| Compound | Symmetry | System | expt. | Method | Result |
|---|---|---|---|---|---|
| WVS2Te2 | P3m1 | ε_biax = +1.5% in the (0001) plane | - | PBE+D3(BJ) | unit-cell parameter a 3.376 Å; length of lattice vector c 12.52 Å; density 7.444 g cm⁻³; average nearest-neighbor distance 2.499 Å; d_min(V–first shell) 2.354 Å; maximum first-shell bond length around vanadium 2.354 Å |
| WCu intermetallic | R-3m | - | - | DFT (PBEsol) | unit-cell parameter a 2.680 Å; length of lattice vector c 13.46 Å; density 14.72 g cm⁻³; average nearest-neighbor distance 2.680 Å; minimum distance from W to any other atom 2.680 Å |
| W2MoS5Se | - | two-dimensional (2D) nanosheet, +0.5% uniaxial strain along the shortest lattice vector | - | DFT (PBEsol) | unit-cell parameter a 5.507 Å; cell length b 9.483 Å; average nearest-neighbor distance 2.408 Å; separation of the outermost nuclei along the surface normal 3.282 Å; d_min(S–first shell) 2.392 Å; maximum first-shell bond length around sulfur 2.403 Å |
| Al4TeSeP2 | Fmm2 | at 1.5 GPa | - | DFT (PBEsol) | unit-cell parameter a 6.192 Å; cell length b 9.414 Å; length of lattice vector c 10.96 Å; density 3.914 g cm⁻³; average nearest-neighbor distance 2.461 Å; d_min(Al–first shell) 2.360 Å |
| Nb2CuAl | Pmmm | -1% biaxial strain in the (001) plane | - | r2SCAN meta-GGA | unit-cell parameter a 2.806 Å; cell length b 3.969 Å; length of lattice vector c 5.593 Å; density 7.365 g cm⁻³; average nearest-neighbor distance 2.768 Å; d_min(Cu–first shell) 2.790 Å |
| diamond-cubic germanium | Fd-3m | - | a = 5.657 Å (diamond, 300 K), density 5.32 g/cm³ (diamond, 298 K) | DFT (PBEsol) | unit-cell parameter a 5.687 Å; density 5.246 g cm⁻³; average nearest-neighbor distance 2.462 Å |
| ZrCl4 | P2/c | +1.5% biaxial strain in the (010) plane | ZrCl4 (P2/c): a = 6.361, b = 7.407, c = 6.256 Å (X-ray diffraction, on the paper's own axes); unstrained ZrCl4 (monoclinic, P2/c): density 2.803 g/cm³ (288 K) | PBE+D3(BJ) | unit-cell parameter a 6.420 Å; cell length b 7.330 Å; length of lattice vector c 6.301 Å; density 2.755 g cm⁻³; average nearest-neighbor distance 2.399 Å; d_min(Cl–first shell) 2.327 Å |
| hexagonal cesium manganese fluoride | P6_3/mmc | - | a = 6.213, c = 15.074 Å (hexagonal, 298 K, X-ray diffraction) | PBE+U | unit-cell parameter a 6.327 Å; length of lattice vector c 15.36 Å |
| FePt2Ni | Pmmm | - | FePt2Ni (ferronickelplatinum, P4/mmm): density 15.39 g/cm³ (calculated from X-ray cell) | DFT (PBEsol) | unit-cell parameter a 2.680 Å; cell length b 3.633 Å; length of lattice vector c 5.388 Å; density 15.98 g cm⁻³; average nearest-neighbor distance 2.626 Å |
| 3C-barium ruthenate | - | +1% uniaxial strain parallel to [111] | unstrained BaRuO3 (Pm-3m): a = 4.006 Å (powder X-ray diffraction) | DFT (PBEsol) | unit-cell parameter a 3.977 Å; density 7.561 g cm⁻³; average nearest-neighbor distance 2.151 Å; d_min(Ba–first shell) 2.800 Å; maximum first-shell bond length around barium 2.824 Å; average lateral strain -0.278 % |
| Sn3Ta3C4Ge2 | P3m1 | - | - | rev-vdW-DF2 | unit-cell parameter a 3.394 Å; length of lattice vector c 21.84 Å; density 8.326 g cm⁻³; average nearest-neighbor distance 2.213 Å |
| PbF4 | I4/mmm | at 8 GPa | PbF4 (I4/mmm) at ambient pressure: a = 4.254 Å (powder, Guinier-de Wolff X-ray diffraction), density 6.7 g/cm³ (293 K) | PBE+D3(BJ) | unit-cell parameter a 4.234 Å; length of lattice vector c 7.173 Å; density 7.316 g cm⁻³; average nearest-neighbor distance 2.031 Å; d_min(F–first shell) 1.975 Å; maximum first-shell bond length around fluorine 2.117 Å |
| Ti6CN5 | C2/m | - | - | DFT (PBEsol) | unit-cell parameter a 5.168 Å; cell length b 8.958 Å; length of lattice vector c 5.170 Å; density 5.435 g cm⁻³; average nearest-neighbor distance 2.094 Å; ∠(a, c) of the conventional cell 109.5 deg |
| strontium chromium carbide (Sr2Cr5C4) | C2/m | - | - | DFT (PBE) | unit-cell parameter a 5.082 Å; cell length b 10.64 Å; length of lattice vector c 5.736 Å; ∠(a, c) of the conventional cell 115.8 deg |
| Hf3TiO8 | Immm | -3% uniaxial strain along [100] | - | DFT (PBEsol) | unit-cell parameter a 6.088 Å; cell length b 6.801 Å; length of lattice vector c 6.787 Å; density 8.406 g cm⁻³; average nearest-neighbor distance 1.998 Å; d_min(Ti–first shell) 1.948 Å |
| scandium aluminum nitride (ScAlN2) | P3m1 | - | - | DFT (PBE) | unit-cell parameter a 3.340 Å; length of lattice vector c 5.196 Å; density 3.306 g cm⁻³; average nearest-neighbor distance 1.952 Å |